Computed values

CaCu5-type YCo5
functional: r²SCAN
density of states within about 0.2 eV of the Fermi level: 1.122 states/eV per atom
spin polarisation near the Fermi level: -76.68 %
largest spin moment on one atom: 1.885 μB
lab value: ordered moment 1.74 μB (CaCu5 type, for Co, neutron diffraction)

Zr3Ta3Ga4 intermetallic (Amm2)
functional: GGA-PBE
volume: 18.3 Å³/atom

ordered W0.5Mo0.5Se2 (P-6m2)
functional: PET-OMat-S+D3(BJ) (machine-learned potential)
volume: 19.9 Å³/atom

ordered Cd0.5Zn0.5Se0.5Te0.5 (P3m1), uniaxial ε_[1-100] = -4.5%, ε_⊥ = 0
functional: HSE06+D3(BJ)
theoretical smallest direct gap: 1.513 eV

magnesium copper zinc oxide MgCuZn2O4 (P3m1)
functional: SevenNet-l3i5 (machine-learned potential)
remark: without LO-TO splitting
highest zone-center phonon frequency: 528 cm-1

CaGe2SiS5 (Cm)
functional: GGA-PBE
volume: 21.7 Å³/atom

ordered W0.5Mo0.5CoAl2 (Pmm2)
functional: GGA-PBE
remark: not the ground state
net magnetic moment: 0.14 μB/atom

WSeTe (P-3m1), under biaxial strain of +2% in the (0001) plane, other dimensions fixed
functional: r²SCAN+D3(BJ)
mean distance to the nearest neighbour: 2.616 Å
shortest distance from Te to its first shell of neighbours: 2.720 Å
longest distance from Te to its first shell of neighbours: 2.720 Å

Ba2ZrGeO6 (Amm2)
functional: MACE-MPA-0 (machine-learned potential)
shear modulus (Hill average): 62.87 GPa
Young's modulus (Hill average): 157.7 GPa
Poisson's ratio (Hill average): 0.254
longitudinal speed of sound in a polycrystal: 5.585 km/s
transverse speed of sound in a polycrystal: 3.207 km/s
elastic Debye temperature: 434.7 K

indium aluminum phosphide In2AlP3 (Imm2)
functional: PBE0@PBE
theoretical smallest direct gap: 2.702 eV

ordered Sn0.25Si0.75O2 (P3), at a pressure of 1.5 GPa
functional: r²SCAN
volume: 16.8 Å³/atom

InAlO3 (Pm-3m)
functional: GGA-PBE
density of states within about 0.2 eV of the Fermi level: 0.268 states/eV per atom

sodium manganese tantalum oxide Na2Mn3TaO8 (R-3m)
functional: r²SCAN
remark: not the ground state
theoretical band gap: 0.00 eV

hafnium molybdenum cobalt silicide HfMoCo2Si2 (Pmc21)
functional: GGA-PBE
lattice constant a: 3.688 Å
lattice constant b: 7.048 Å
lattice constant c: 6.217 Å
density: 9.219 g/cm³
mean distance to the nearest neighbour: 2.393 Å
shortest distance from Si to its first shell of neighbours: 2.245 Å

C15 CaNi2
functional: GGA-PBEsol
lattice constant a: 7.071 Å
density: 5.918 g/cm³
mean distance to the nearest neighbour: 2.644 Å
lab value: a = 7.251 Å (cubic Laves phase, powder, X-ray diffraction)

GeSSe (Cc)
functional: HSE06+D3(BJ)
remark: doubtful: it includes the strain energy of another functional's geometry
energy relative to the I212121 order: -0.684 meV/atom